- LiC6 in P6/mmm, neutral Li vacancy, 42-atom cell: r2SCAN mean outward shift of the defect site's first shell of neighbours -0.024 Å, largest shift of a host atom 0.026 Å
- monoclinic zirconia(0 1 0) surface, 7.8 Å film: PBE calculated band gap 2.00 eV [expt.: bulk ZrO2 (P21/c): band gap 5.5 eV]
- ramsdellite MnO2 in Pnma, (001) surface, 4.6 Å film: PW91 (remark: not the ground state) largest spin moment on one atom 2.815 μB
- magnesium copper antimonide Mg6CuSb in Amm2, #38, Cd at the Mg position (Cd_{Mg}) (next to 2 Cu and 10 Mg), 16.7% Cd: PBEsol density of states within about 0.4 eV of the Fermi level 0.335 states/eV per atom
- gallium aluminum nitride GaAl2N3 in P3m1, #156, neutral vacancy on the Al sublattice (V_{Al}) (site 2 of 2), 24-atom cell: PBE (remark: doubtful: the moment doesn't fit the electron count, so bands are partly filled on this k-mesh) net spin moment of the cell 1.408 μB, largest spin moment on one atom 0.316 μB
- Fe4Ni intermetallic in I4/mmm, #139, (0 0 1) surface, 7.1 Å film: revPBE net moment 2.40 μB per atom
- ordered In0.625Ga0.125Al0.25P0.75Sb0.25 in Pm, #6: SCAN volume 25.5 Å³ per atom
- ordered HgSe0.5Te0.5(0 1 0) surface in Pmc21, #26, 7.7 Å film: PBEsol ionization potential 4.92 eV
- Cd1 S6 Sb2 Ti1 in R3, #146, neutral vacancy on the Sb sublattice (V_{Sb}) (site 1 of 2), 30-atom cell, from the pure elements: LDA (remark: doubtful: it includes the strain energy of another functional's geometry) defect formation energy 2.80 eV
- hafnium tin oxide HfSnO4 in Cmmm, #65, (1 0 0) surface, 10.2 Å film: MS2 ionization potential 7.37 eV
- Ge1 S2 Sb2 Te2, neutral S-on-Te antisite (S_{Te}) (next to 3 Sb) in a sheet, 28-atom cell: PBE (remark: doubtful) ionization potential 5.13 eV
- rutile germanium dioxide(1 0 0) surface in P42/mnm, #136, 4.4 Å film: HSE06@PBE calculated smallest direct gap 4.472 eV [expt.: bulk GeO2 (rutile, P42/mnm): band gap 4.68 eV]